First-principles data

Within an optimally tuned hybrid with spin-orbit coupling, α-stannous selenide (Pnma, #62) (geometry optimized at the r²SCAN+rVV10 level) is found to have a calculated least direct gap of 1.33 eV. Experiment gives it a smallest direct gap of 1.07 eV (orthorhombic (GeS-type, Pnma), single crystal, 20 K, photoreflectance).

alpha-anhydrous cadmium sulfate was studied in HSE06, where its calculated least direct gap equals 5.45 eV.

rutile tin(IV) oxide (P4_2/mnm, #136) was studied in PBE, where its calculated least direct gap equals 0.67 eV. Measurements on it find a band gap of 3.8 eV (rutile, powder, UV-vis-NIR diffuse reflectance).

Bi2Fe4O9 (Pbam) was studied in r2SCAN, where its calculated least direct gap equals 1.64 eV. Experimentally, Bi2Fe4O9 (Pbam) has a smallest direct gap of 2.8 eV (film, optical).

BiCuOSe (bismuth copper selenium oxide) (P4/nmm, #129) (using the r²SCAN-relaxed structure) was studied in DD-r2SCANH, where its calculated least direct gap equals 1.07 eV.

Within mBJ, monoclinic TlGaSe2 (C2/c) (on the r2SCAN+rVV10 structure) is found to have a calculated least direct gap of 2.01 eV.

Within r2SCAN+D3, In2 S6 Zn3 (P3m1, #156) is found to have a calculated least direct gap of 0.35 eV. In the lab, it shows a band gap of 2.8 eV (optical absorption).

wurtzite zinc monosulfide (P6_3mc, #186) (using the r²SCAN-relaxed structure) was studied in evGW0, where its calculated least direct gap equals 3.97 eV. As measured, it has a band gap of 3.87 eV.

Within HSE06+D3, rhombohedral bismuth(III) iodide is found to have a calculated least direct gap of 3.04 eV. In the lab, it shows a smallest direct gap of 1.96 eV (single crystal, spectroscopic ellipsometry).

alpha-chromium sesquioxide was studied in HSE06+D3, where its calculated least direct gap equals 4.62 eV. Experiment gives Cr2O3 (corundum, R-3c) a smallest direct gap of 3.2 eV (film, 300 K, UV-Vis-IR absorption).

tremolite (Ca2Mg5Si8O22(OH)2) was studied in r2SCAN+D4, where its calculated least direct gap equals 5.83 eV.

Within LC-ωPBE, Cd2SnO4 (dicadmium stannate) (Pbam, #55) (using the r²SCAN-relaxed structure) is found to have a calculated least direct gap of 7.36 eV.

hexagonal chromium disilicide was studied in BEEF-vdW, where its calculated least direct gap equals 0.56 eV. As measured, CrSi2 (P6222) has a smallest direct gap of 0.67 eV (optical absorption).

Within LDA, Rb2TeI6 (Fm-3m) is found to have a calculated least direct gap of 1.33 eV.

Within HISS, Ag2 I4 Mo1 O14 (C2/c, #15) (using the r²SCAN-relaxed structure) is found to have a calculated least direct gap of 3.90 eV.

B3 Ca5 F1 O9 (Cm, #8) (using the r²SCAN-relaxed structure) was studied in HISS, where its calculated least direct gap equals 6.95 eV.

Within an optimally tuned hybrid with spin-orbit coupling, Ba3 O15 Sr2 Ti5 (C2/m, #12) (using the r²SCAN-relaxed structure) is found to have a calculated least direct gap of 3.56 eV. Experimentally, Ba0.6Sr0.4TiO3 (alloy, Pm-3m) has a smallest direct gap of 3.55 eV (film, optical transmission).

mixed-valence perovskite CsAuI3 (geometry optimized at the r²SCAN+rVV10 level) was studied in HSE06 with spin-orbit coupling, where its calculated least direct gap equals 0.76 eV. Measurements on CsAuI3 (I4/mmm) find a band gap of 1.06 eV (powder, optical absorption edge).

Within B3LYP, Ba1 In2 La2 S7 (Pbam, #55) is found to have a calculated least direct gap of 2.68 eV.

Within G0W0@r2SCAN, I6 Te1 Tl2 (P2_1/c, #14) (geometry optimized at the r²SCAN+rVV10 level) is found to have a calculated least direct gap of 2.59 eV. Measurements on I6 Te1 Tl2 (P21/c) find an optical gap of 1.47 eV (optical).

Within vdW-DF3-opt2, cubic thallium manganese trichloride is found to have a calculated least direct gap of 2.29 eV.

Within G0W0@HSE06, triclinic CuWO4 (P-1) (on the r2SCAN structure) is found to have a calculated least direct gap of 4.27 eV.

Within HSE06+D3, KCl (muriate of potash) is found to have a calculated least direct gap of 6.68 eV. Experimentally, KCl (Fm-3m) has a band gap of 8.48 eV (NaCl structure).

Li(H2SeO3)(HSeO3) (lithium trihydrogen selenite) (Pc, #7) was studied in optB88-vdW, where its calculated least direct gap equals 4.25 eV. In the lab, it shows an optical gap of 4.9 eV (single crystal, 293 K, optical absorption edge).